First-principles data

r²SCAN+rVV10 gives PrPt (space group Pnma) a spin polarisation of the current, negative for the minority spin of 0.0 %, a root-mean-square Fermi velocity of 4.88 10⁵ m/s, a lowest plasma frequency of any direction of 2.95 eV, a resistivity times mean free path of 18.4 10⁻¹⁶ Ω m², a resistivity times mean free path, along the best axis of 14.3 10⁻¹⁶ Ω m² and a resistivity times mean free path, along the worst axis of 27.2 10⁻¹⁶ Ω m².
HSE06 gives zirconium tin fluoride (ZrSnF6) (space group R-3, no. 148) a computed least direct gap of 5.62 eV and a computed band gap with spin-orbit coupling of 5.51 eV.
r²SCAN+rVV10 gives ferroselite (FeSe2) a volume of 16.3 Å³/atom. Experiment gives it a volume of 16.48 Å³/atom (50 K, diffraction).
r2SCAN gives the Lu-Ni-Zn compound Lu2Ni2Zn15 (space group R-3m, no. 166) a magnetic moment of 0.00 μB/atom.
PBEsol, of the electrons alone, at long wavelengths gives sodium hafnium nitride (NaHf2N3) (space group Immm, no. 71) a refractive index of 3.073 and a birefringence of 0.433.
r²SCAN+D3 gives LiNH2 (space group Pnma, no. 62) a formation energy of -0.55 eV/atom. Measurements on LiNH2 (tetragonal, I-4) find a formation enthalpy of -182 kJ/mol (298 K).
a learned potential, in random cells that it relaxed and DFT didn't gives Bi2InS4Cl (space group C2/m) (pair: Cl S) an ordering energy by a learned potential of 80 meV per atom.
HSE06 predicts that Cs2RuONI5 (space group Pnma) has a computed band gap of 2.17 eV.
r²SCAN+rVV10 gives AlSeBr (space group Pnma, no. 62) a magnetic moment of 0.00 μB/atom.
r2SCAN gives rock salt KF a static dielectric constant of 5.4. In the lab, it shows a static permittivity of 5.5 (NaCl type, infrared reflectivity oscillator fit).
G0W0 from r²SCAN (with r²SCAN's spin-orbit coupling added) gives Ba2SbCl (space group R-3m, no. 166) a computed least direct gap by G0W0 with spin-orbit coupling of 1.91 eV and a computed excess of the least direct gap over the band gap by G0W0 with spin-orbit coupling of 0.22 eV.
r²SCAN+rVV10 gives hafnium tantalum telluride (HfTaTe) (space group P4/nmm, no. 129) a magnetic moment of 0.00 μB/atom.
HSE06 predicts that Hg3PoF6 (space group P1, no. 1) has a computed least direct gap of 2.96 eV.
r²SCAN+rVV10 with independent particles and HSE06's gap predicts that TaNbO2Cl4 (space group C2, no. 5) (gap: HSE06, wavelength: 378, thickness: 500) has an absorption coefficient at 378 nm of 0.87 per μm, a limiting solar efficiency of a film 500 nm thick of 9.8 % and an electronic permittivity by independent particles of 5.08.
r2SCAN gives SrSiF6 (space group R-3m, no. 166) a static dielectric constant of 8.5.
r2SCAN gives BaC4O4 (space group C2/m) a static dielectric constant of 7.2.
r²SCAN+rVV10 gives ZrTi2O3 (space group P-62m) a volume of 10.9 Å³/atom.
optB86b-vdW gives Si3P2S7 (space group C2) a formation energy of -0.43 eV/atom.
phonons alone in r²SCAN, at 300 K predicts that ThTe (space group Pm-3m) has a mean free path of electrons at 300 K in r2SCAN of 26.0 nm.
HSE06 gives Li2ZnMo2N4 (space group P-3m1) a computed band gap of 1.17 eV.
r2SCAN predicts that platinum thorium telluride (PtThTe) (space group I4/mmm, no. 139) has a formation energy of -1.26 eV/atom.
r2SCAN predicts that Li3RhB2C2 (space group R-3m, no. 166) has a computed band gap of 0.00 eV.
r2SCAN gives calcium zinc phosphide (Ca2ZnP2) (space group Pmmn, no. 59) a static dielectric constant of 22.8.
r2SCAN predicts that rubidium tantalum copper phosphide (Rb5TaCu2P4) (space group P2_1/c, no. 14) has a volume of 30.1 Å³/atom.
r2SCAN predicts that strontium copper germanide (SrCu2Ge2) (space group I4/mmm, no. 139) has a phonon-limited resistivity at 300 K along the best direction in r2SCAN of 7.96 μΩ cm.
HSE06 predicts that Be2GeO4 (space group P21/c) has a computed least direct gap of 6.63 eV, a density of 3.88 g/cm³ and an energy above competing phases of 54 meV/atom. As measured, Be2GeO4 (R-3) has a density of 3.868 g/cm³.
PBE, from the optical spectrum predicts that the Ni-Ga compound NiGa2 (space group Fm-3m, no. 225) (wavelength: 800, thickness: 10) has a plasma energy of the free electrons of 8.16 eV.
r2SCAN predicts that zirconium cobalt arsenide (ZrCoAs) (space group F-43m, no. 216) has a formation energy of -0.89 eV/atom.
r2SCAN gives sodium iridium sulfide (NaIrS2) (space group R-3m, no. 166) (temperature: 300) a lattice thermal conductivity in its best direction at 300 K by the Boltzmann equation in r2SCAN of 16.39 W/(m K), a mean lattice thermal conductivity with one isotope of each element at 300 K by the Boltzmann equation in r2SCAN of 11.71 W/(m K), a share of the heat-carrying phonons' scattering that is by four-phonon collisions at 300 K by the Boltzmann equation in r2SCAN of 13 % and a free path beyond which half of the heat is carried at 300 K by the Boltzmann equation in r2SCAN of 54.9 nm.
LDA gives layered perovskite Sr2Nb2O7 (space group Cmc2_1, no. 36) a volume of 13.3 Å³/atom. As measured, it has a volume of 13.58 Å³/atom (diffraction).
r2SCAN predicts that cesium lithium antimonide (CsLi2Sb) (space group Pmmn, no. 59) has a magnetic moment of 0.00 μB/atom.
PBE predicts that LiGa3 (space group I4/mmm) has a formation energy of -0.18 eV/atom.